Computed values

Task: estimate the r2SCAN result for K2CoO3 (Cmcm).
Answer: volume 18 Å^3/atom

Task: estimate the r2SCAN result for CaPbCu6Al8O24 (Pm-3).
Answer: net spin moment 0.0 μB per atom

Task: estimate the a calculation of Ce³⁺'s light (PBEsol ΔSCF and a learned potential's force constants) result for Gd3AlO6 (Cmc21).
Answer: bandwidth of each component of the Ce³⁺ emission doublet at 300 K 337 meV

Task: estimate the r2SCAN+rVV10 result for Li2TlCa4InO8 (P2).
Answer: volume 12 Å^3/atom

Q: What does r2SCAN give for a NaTi2TaN4(0001) slab (R3m)?
A: The E_surf is 1.1 J m⁻².

Q: What does r2SCAN give for ZrMnNi4 (F-43m)?
A: The E_form is -0.4 eV atom⁻¹.

Q: What does evGW0 from r2SCAN give for Cs2InGaTeS3 (Cm)?
A: The Eg^dir (evGW₀) is 4.27 eV.

Q: What does r2SCAN give for Hf10Ga7 (P-31m)?
A: The calculated density is 11.58 g/cc, the energy above the convex hull of competing phases is 58 meV atom⁻¹, the E_coh is 5.44 eV atom⁻¹ and the density of states at the Fermi level is 0.65 per eV per atom.

Task: estimate the r2SCAN result for GaTaN2 (P6_3/mmc).
Answer: E_form -0.7 eV atom⁻¹

Q: What does r2SCAN give for MnNi8Ga7 (Pmmm) (remark: the magnetic order is undecided)?
A: The net spin moment is 0.0 μB per atom.

Q: What does r2SCAN give for W3Ru2SiC (Fd-3m)?
A: The volume is 13 Å^3/atom.

Task: estimate the r2SCAN+rVV10 result for a W3Te4Se2(001) slab (C2/c).
Answer: ionization potential (IP) 5.0 eV